Simulation summary

## Tl$_{2}$CuIn$_{3}$Se$_{6}$ (R3m, no. 160)
r2SCAN meta-GGA results
atomic volume: 26 Å³ per atom

## Zn$_{2}$BeI$_{6}$ (C222, no. 21)
r2SCAN+rVV10 results
atomic volume: 35 Å³ per atom

## Ca$_{2}$MgTl$_{3}$ (P$\bar{3}$m1, no. 164)
DFT (PBEsol) results
atomic volume: 26 Å³ per atom

## Rb$_{2}$TeSe$_{4}$ (C2/m, no. 12)
r2SCAN+rVV10 results
atomic volume: 32 Å³ per atom

## TaSeS (P63/mmc)
r2SCAN meta-GGA results
atomic volume: 21 Å³ per atom

## Li2As (Pnma)
r2SCAN meta-GGA results
atomic volume: 15 Å³ per atom

## ordered Cs$_{0.5}$K$_{0.5}$Cl (P4/mmm, no. 123)
r2SCAN+rVV10 results
atomic volume: 30 Å³ per atom

## β-ZrNCl
r2SCAN+rVV10 results
atomic volume: 17 Å³ per atom
experiment: volume = 17.29 Å³/atom (diffraction)